Within PBEsol, monoclinic ordered Hf0.5Ti0.5O2 (P21/c) is found to have an E_form of -3.4 eV/atom. As measured, Hf0.5Ti0.5O2 (orthorhombic alpha-PbO2 type, disordered, Pbcn) has a formation enthalpy of -3.513 eV/atom (powder, 298 K, oxide-melt solution calorimetry with tabulated oxide enthalpies).

tetragonal Cu3SnO (P-4m2) was studied in PBE (remark: doubtful), where its E_form equals -0.1 eV/atom.

tetragonal Ba2NbZrO6 (P4/mmm) was studied in MACE-MPA-0 (machine-learned potential), where its E_form equals -3.1 eV/atom.

Within SCAN, orthorhombic AuGaAlSb3 (Imm2) (remark: doubtful: it includes the strain energy of another functional's geometry) is found to have an E_form of -0.1 eV/atom.

Within PET-OMat-S (machine-learned potential), Mn3Ir3Sn2 (P4mm) is found to have an E_form of 0.0 eV/atom.

Within PET-OMAD-S (machine-learned potential), rhombohedral InGa3AsSb3 (R3m) is found to have an E_form of -0.1 eV/atom.

rhombohedral CuSbTe2 (R3m) was studied in LDA, where its E_form equals 0.1 eV/atom.

Within PBE, monoclinic AuScCl4 (C2/m) (remark: doubtful: it includes the strain energy of another functional's geometry) is found to have an E_form of -1.4 eV/atom.

Within WC, cubic MoGa (P213) (remark: doubtful: it includes the strain energy of another functional's geometry) is found to have an E_form of 0.1 eV/atom.

Within revPBE, Cr2HfTiN4 (P2/m) (remark: doubtful: it includes the strain energy of another functional's geometry) is found to have an E_form of -1.2 eV/atom.

Within PBEsol, orthorhombic Ca3Sn2O7 (Cmcm) is found to have an E_form of -2.5 eV/atom.

tetragonal ZnFeO2 (P4/mmm) was studied in r²SCAN, where its E_form equals -1.3 eV/atom.